{"compound": "BaFeO3", "space_group": "Pm-3m", "system": "-2.25% biaxial strain in the (001) plane, other dimensions held", "experiment": "unstrained BaFeO3 (cubic perovskite, Pm-3m): saturation moment per atom = 0.7 μB (powder, in a saturating field, magnetisation)", "method": "LDA+U", "net spin moment [μB/atom]": 0.80}
{"compound": "Mg5S4Se", "space_group": "R3m", "method": "DFT-r2SCAN", "lowest zone-center optical phonon frequency (negative if imaginary) [1/cm]": 45.22}
{"compound": "Ca2LaS3", "space_group": "P-3m1", "method": "PET-OMat-S (machine-learned potential)", "cell volume per atom [A^3/atom]": 24.0}
{"compound": "InGaB2P3Sb", "space_group": "Cm, monoclinic", "system": "in the unit cell of InGaB2As3Sb", "method": "MACE-MPA-0 (machine-learned potential)", "lowest zone-center optical phonon frequency (negative if imaginary) [1/cm]": 56.36}
{"compound": "BaCaIr2Ge6 (barium calcium iridium germanide)", "space_group": "Amm2, orthorhombic", "system": "P = 6 GPa", "method": "HSEsol+SOC", "mean density of states in a window of roughly ±0.2 eV centred on E_F [states/eV per atom]": 0.298}
{"compound": "BaMgB2O5", "space_group": "C2", "method": "DFT-HSE06", "calculated lowest direct bandgap [eV]": 6.435}
{"compound": "RbAuF6 (rubidium gold fluoride)", "space_group": "R-3m, rhombohedral", "method": "PET-MAD-S 1.6 (machine-learned potential)", "shear modulus (VRH average) [GPa]": 9.74, "VRH Young's modulus [GPa]": 24.83, "C11 [GPa]": 34.60, "C12 [GPa]": 13.67, "C13 [GPa]": 6.56, "C33 [GPa]": 42.38}
{"compound": "Ca-Al-Zn compound Ca3Al4Zn2", "space_group": "P-62m, hexagonal", "method": "DFT-HSE06", "remark": "doubtful: it includes the strain energy of another functional's geometry", "formation energy [eV atom⁻¹]": -0.24}
{"compound": "AlSiTe", "space_group": "C2/m", "method": "rVV10", "cell volume per atom [A^3/atom]": 27.8}
{"compound": "NaTbO2 (sodium terbium oxide)", "space_group": "I4_1/amd, tetragonal", "method": "HISS", "calculated energy gap [eV]": 5.93}
{"compound": "Zn4SSe3", "space_group": "I-42m, tetragonal", "system": "+2% uniaxial strain parallel to [001]", "method": "DFT-r2SCAN", "E(ε) − E(0) [meV per atom]": 1.483, "stress along the uniaxial loading direction (positive for tension) [GPa]": 1.110}
{"compound": "Co-Rh-Zn compound CoRh2Zn", "space_group": "Cmmm, orthorhombic", "system": "in the unit cell of IrRh2Zn", "method": "MACE-MPA-0 (machine-learned potential)", "lowest zone-center optical phonon frequency (negative if imaginary) [1/cm]": 55.83}
{"compound": "Cs2Ag2TiTe4", "space_group": "C222", "method": "OFR2", "formation energy [eV atom⁻¹]": -0.81}
{"compound": "BeZnCdTe3", "space_group": "Cc", "method": "HISS", "electron band mass [m_e]": 0.15}
{"compound": "Hg2Zn4S3Se3", "space_group": "P3m1, trigonal", "method": "r2SCAN+D4", "remark": "doubtful: it includes the strain energy of another functional's geometry", "formation energy [eV atom⁻¹]": -0.66}
{"compound": "In2AlP2As", "space_group": "I-4m2, tetragonal", "system": "+1.6% (001) biaxial strain", "method": "DFT-r2SCAN", "cell volume per atom [A^3/atom]": 25.0}
{"compound": "Sc2HfTe4 (scandium hafnium telluride)", "space_group": "Cmmm, orthorhombic", "system": "+2% (001) biaxial strain", "method": "DFT-PBEsol", "mean density of states in a window of roughly ±0.2 eV centred on E_F [states/eV per atom]": 0.594, "E(ε) − E(0) [meV per atom]": 7.322, "average in-plane stress (σ_xx + σ_yy)/2 (tensile > 0) [GPa]": 2.089}
{"compound": "InGaB2Sb4", "space_group": "Amm2, orthorhombic", "method": "DFT-HSE06", "cell volume per atom [A^3/atom]": 24.3}
{"compound": "ScTe (scandium telluride)", "space_group": "P6_3/mmc, hexagonal", "system": "P = 3 GPa", "method": "PET-OMat-S (machine-learned potential)", "remark": "without LO-TO splitting", "highest phonon wavenumber at q = 0 (without LO–TO splitting) [1/cm]": 231}
{"compound": "CuZrP2 (copper zirconium phosphide)", "space_group": "P4/nmm, tetragonal", "method": "MACE-MPA-0 (machine-learned potential)", "B_0 [GPa]": 141}
{"compound": "ZnHfN2 (zinc hafnium nitride)", "space_group": "I-42d, tetragonal", "system": "+0.8% (001) biaxial strain", "method": "DFT-r2SCAN", "lowest zone-center optical phonon frequency (negative if imaginary) [1/cm]": 139.3, "mean high-frequency relative permittivity": 6.250, "direction-averaged n(0)": 2.500, "linear birefringence (e-ray index minus o-ray index)": 0.040}
{"compound": "LaCN2F", "space_group": "Cmcm", "method": "M08-SO", "calculated lowest direct bandgap [eV]": 6.476}
{"compound": "zinc-blende CdTe", "space_group": "F-43m", "experiment": "volume = 34.01 Å³/atom (diffraction)", "method": "Stillinger-Weber (force field)", "cell volume per atom [A^3/atom]": 34.0}
{"compound": "BaNi2P2 (barium nickel phosphide)", "space_group": "I4/mmm, tetragonal", "method": "DFT-HSE06", "remark": "doubtful: it relaxed to a cell whose proportions differ from the given one's by over 8%", "mean density of states in a window of roughly ±0.2 eV centred on E_F [states/eV per atom]": 0.454}